Computed values

Compound & Space group & Case & Functional & Remark & Result & expt. \\
\hline
AuNiTe$_{2}$ & R$\bar{3}$m & using the AgNiTe$_{2}$ cell parameters & hybrid DFT (HSE06) & - & density of electronic states g(E) within roughly 0.2 eV on either side of the Fermi level 0.489 states/eV per atom; average Fermi velocity 7.113 10⁵ m/s & - \\
WMoRuPt & Ama2 & - & r2SCAN+SOC & - & cell volume per atom 15.1 A^3/atom & - \\
ScAuF$_{6}$ & R$\bar{3}$ & - & hybrid DFT (HSE06) & - & computed VBM–CBM gap 0.00 eV & - \\
Sn$_{2}$ZnO$_{3}$ & P2$_{1}$/m & - & DFT (r2SCAN) & - & cell volume per atom 17.8 A^3/atom & - \\
Pb5CdS6 & P-3m1 & - & hybrid DFT (HSE06) & - & computed VBM–CBM gap 0.98 eV & - \\
InAl$_{2}$P$_{3}$ & I$\bar{4}$m2 & +2% (001) biaxial strain & PET-OMat-S (machine-learned potential) & - & cell volume per atom 23.0 A^3/atom & - \\
Y3NiAl5 & P-62m & - & hybrid DFT (HSE06) & without LO-TO splitting & top zone-centre optical mode 321 cm⁻¹ & - \\
MgCuTeF & P4/nmm & - & DFT (PBEsol) & - & elastic stiffness coefficient c$_{33}$ 111.4 GPa; elastic stiffness coefficient c$_{44}$ 9.92 GPa; Poisson's ratio ν$_{H}$ in the Hill approximation 0.417; isotropic aggregate V$_{P}$ 3.867 km/s; shear sound speed (polycrystalline) 1.460 km/s; Debye temperature derived from elastic moduli 194.2 K & - \\
K$_{6}$OSI$_{2}$ & Fm$\bar{3}$m & - & MACE-MPA-0 (machine-learned potential) & - & lowest ω$_{opt}$(Γ) (< 0 if imaginary) -43.80 cm⁻¹ & - \\
Zr2AlIn & I4/mmm & on the lattice of Zr2ZnIn & DFT (PBEsol) & - & density of electronic states g(E) within roughly 0.2 eV on either side of the Fermi level 0.684 states/eV per atom; average Fermi velocity 4.412 10⁵ m/s; orientationally averaged unscreened plasma frequency 4.621 eV; in-plane Drude plasma frequency 5.143 eV; ω$_{p}$ ∥ c 3.341 eV; ρ$_{0λ}$ averaged over transport directions 11.73 10⁻¹⁶ Ω m² & - \\
hydrogen bromide phase III & - & pressurized to 1 GPa & rVV10 & - & computed VBM–CBM gap 4.14 eV & - \\
CrGa & Cmcm & - & DFT (PBEsol) & - & ρ 7.871 g/cm^3; mean distance to the closest neighbouring atom 2.436 Å; a 2.575 Å; b 9.730 Å; lattice constant c 4.099 Å; average of the 2 shortest interatomic distances from the Ga site 2.475 Å & - \\
ZnSnAs2 & R3m & - & DFT (r2SCAN) & - & cell volume per atom 25.3 A^3/atom & ZnSnAs2 (I-42d): volume 25.04 Å³/atom (diffraction) \\
KCuCl$_{2}$ & R$\bar{3}$m & +1% (0001) biaxial strain & hybrid DFT (HSE06) & - & computed direct gap E$_{g}$,dir 5.073 eV & - \\
AlZn$_{3}$ & R$\bar{3}$m & - & hybrid DFT (HSE06) & doubtful: it relaxed to a cell whose proportions differ from the given one's by over 8% & lowest ω$_{opt}$(Γ) (< 0 if imaginary) 80.09 cm⁻¹ & - \\
GaSnSe$_{3}$ & P$\bar{3}$1m & - & DFT (LDA) & - & cell volume per atom 24.9 A^3/atom & - \\
Hf2ZrTiN4 & P4mm & - & PBEsol+DMFT & - & computed VBM–CBM gap 0.00 eV & - \\
Hf$_{2}$WAl$_{3}$ & R$\bar{3}$m & - & SG4 & - & density of electronic states g(E) within roughly 0.2 eV on either side of the Fermi level 0.644 states/eV per atom; G$_{VRH}$ 100.7 GPa; modulus of elasticity (Hill average) 247.6 GPa; elastic stiffness coefficient c$_{11}$ 273.5 GPa; elastic stiffness coefficient c$_{12}$ 85.07 GPa; elastic stiffness coefficient c$_{13}$ 91.78 GPa & - \\
Au2AgIn2Sn & P-4m2 & -2.25% biaxial strain in the (001) plane, other dimensions held & HSE12s & - & lowest ω$_{opt}$(Γ) (< 0 if imaginary) 41.99 cm⁻¹ & - \\
Co$_{4}$Ni$_{3}$Pt$_{3}$Cu$_{2}$ & I4/mmm & - & PBEsol+DMFT & - & highest long-lived on-site d-electron moment in the paramagnetic (PM) phase 1.324 μ_B; maximum instantaneous local moment of a d shell 1.797 μ_B; m*/m$_{band}$ 2.866 & - \\
NbMo$_{2}$Rh & Ama2 & - & vdW-DF-cx & - & density of electronic states g(E) within roughly 0.2 eV on either side of the Fermi level 1.218 states/eV per atom & - \\
L12 Cu$_{3}$Al & - & - & DFT (r2SCAN) & without LO-TO splitting & top zone-centre optical mode 304 cm⁻¹ & - \\
La$_{3}$Fe$_{2}$Au$_{2}$ & C2/m & - & hybrid DFT (HSE06) & doubtful: a missing or small moment may come from starting with too little spin, or none & heat of formation 0.05 eV atom⁻¹ & - \\
Ca$_{3}$Sn$_{2}$PbTe$_{6}$ & C2/m & +1% (001) biaxial strain & DFT (r2SCAN) & - & strain-induced change in total energy 1.774 meV atom⁻¹; half-trace of the in-plane stress tensor (compression negative) 0.842 GPa & - \\
Al$_{2}$PSb & P3m1 & under uniaxial strain of +1.5% in the [11$\bar{2}$0] direction & DFT (PBEsol) & without LO-TO splitting & top zone-centre optical mode 409 cm⁻¹ & - \\
wurtzite indium monophosphide & P6$_{3}$mc & - & GFN1-xTB (tight binding) & - & lowest ω$_{opt}$(Γ) (< 0 if imaginary) 46.24 cm⁻¹ & - \\
CaMgTl2BrCl5 & P1 & at 2 GPa & DFT (r2SCAN) & - & static ε$_{r}$ 13.3 & - \\
GaAl$_{2}$P$_{2}$As & Imm2 & - & DFT (r2SCAN) & - & computed VBM–CBM gap 1.78 eV & - \\
Zn4SSeTe2 & I-42m & - & hybrid DFT (HSE06) & - & computed VBM–CBM gap 1.91 eV & - \\
BaMgW$_{2}$O$_{8}$ & I$\bar{4}$m2 & - & DFT (PBEsol) & doubtful & harmonic average of the effective mass of holes over crystal directions 2.021 mₑ & - \\
Au$_{2}$BrI & P$\bar{4}$2$_{1}$m & under uniaxial strain of -0.5% in the [110] direction & DD-r2SCANH+SOC & - & computed VBM–CBM gap 2.65 eV & - \\
Hf$_{3}$ZrC$_{2}$N$_{2}$ & Cmmm & - & PET-OMat-S (machine-learned potential) & - & cell volume per atom 12.2 A^3/atom & - \\